{"compound": "tetragonal AsB₂P", "space_group": "I4̄2d", "method": "HSE06+D3", "theoretical smallest direct band-gap energy Eg,dir [eV]": 2.01, "theoretical Eg^SOC [eV]": 1.79, "mass density [g/cm^3]": 4.35, "E_compound − E_competing phases [meV atom⁻¹]": 3}
{"compound": "Sc2IrO6", "space_group": "P42/mnm", "method": "DFT-r2SCAN", "mass density [g/cm^3]": 5.98, "E_compound − E_competing phases [meV atom⁻¹]": 47, "cohesive energy (E_coh) [eV atom⁻¹]": 6.00}
{"compound": "monoclinic BO₄V", "space_group": "P2₁/c", "method": "DFT-r2SCAN", "E_form [eV atom⁻¹]": -2.48}
{"compound": "orthorhombic CaHfLuNO₃", "space_group": "Pnma", "method": "an estimate of Ce³⁺'s light (PBEsol ΔSCF and a learned potential's force constants, scaled to measurement)", "estimated Ce³⁺ 5d–4f photoluminescence (PL) energy [eV]": 2.29}
{"compound": "monoclinic BeO₉Si₄", "space_group": "C2", "system": "carriers: electrons", "method": "HSE06 with spin-orbit coupling where it matters, over all directions", "electron effective mass [m₀]": 0.51}
{"compound": "monoclinic Co₂TaTe₂", "space_group": "P2₁/m", "method": "DFT-r2SCAN", "average volume per atom [Å^3/atom]": 20.9}
{"compound": "Na2Ba2(O2)3", "space_group": "C2/m", "method": "derived from HSE06, and from the study of self-trapping (r2SCAN, with the carrier's self-interaction removed), with any spin-orbit correction", "theoretical band gap (including any spin-orbit correction) minus the self-trapped hole level depth [eV]": 1.41}
{"compound": "Li18Cd11Sn9SbHS39", "space_group": "P1", "system": "(010) surface", "method": "DFT-r2SCAN", "surface energy σ [J/m²]": 0.49}